Computed values

Tl2SnPbS3 [Cm]
functional: PBEsol
remark: without LO-TO splitting
ω_max(Γ): 250 cm^-1

CdPtH6 [R-3], on the lattice of PdPtH6
functional: PBEsol
remark: without LO-TO splitting
ω_max(Γ): 2129 cm^-1

V3Ag [Cmmm], on the lattice of V3Zn
functional: HSE12s
density of electronic states g(E) within roughly 0.2 eV on either side of the Fermi level: 0.624 states/eV per atom
Fermi-surface average of vF: 4.734 10⁵ m/s

HfZr2Rh6Ga3 [Immm], at 5 GPa
functional: r2SCAN
remark: without LO-TO splitting
ω_max(Γ): 235 cm^-1

AgC2N3 [Pnma], -1% strain applied along the [001] axis
functional: HSE06
calculated direct band gap: 5.189 eV

ordered Sn0.4Si0.6 [Imm2]
functional: optB88-vdW
density of electronic states g(E) within roughly 0.4 eV on either side of the Fermi level: 0.090 states/eV per atom

ordered Hf0.2Zr0.8 [Immm]
functional: r2SCAN
distance from Zr to its farthest first-shell neighbor: 3.314 Å

Ga5AlN2As4 [P3m1]
functional: PBEsol
volume per atom: 18.7 Å³ per atom

AuPbAs [P3m1]
functional: HSE06
remark: without LO-TO splitting
ω_max(Γ): 169 cm^-1

Mg2CdCuS4 [R3m]
functional: PBEsol
density of electronic states g(E) within roughly 0.2 eV on either side of the Fermi level: 0.557 states/eV per atom

Ba2RuAlO6 [Fm-3m]
functional: HSE12
remark: not the ground state
polycrystalline Poisson's ratio ν (Hill average): 0.258
longitudinal acoustic velocity (polycrystalline average): 6.859 km/s
transverse sound velocity vt of the polycrystalline aggregate: 3.917 km/s
ΘD (elastic): 564.7 K

NaCl-type GaTe
functional: r2SCAN
remark: without LO-TO splitting
ω_max(Γ): 73 cm^-1
measured: GaTe (monoclinic, C2/m): highest zone-centre phonon = 283.8 cm⁻¹ (angle-resolved polarized Raman)

In2GaAlN4 [P3m1]
functional: RPA@r2SCAN
formation enthalpy: -0.49 eV/atom

TaRu5Si4 [P4/mmm]
functional: PBEsol
volume per atom: 12.9 Å³ per atom

Pt2Zn4AlSi [P-6m2]
functional: WC
density of electronic states g(E) within roughly 0.2 eV on either side of the Fermi level: 0.160 states/eV per atom

ZrRhPdAl [F-43m]
functional: HSE03
density of electronic states g(E) within roughly 0.2 eV on either side of the Fermi level: 0.568 states/eV per atom
Fermi-surface average of vF: 4.858 10⁵ m/s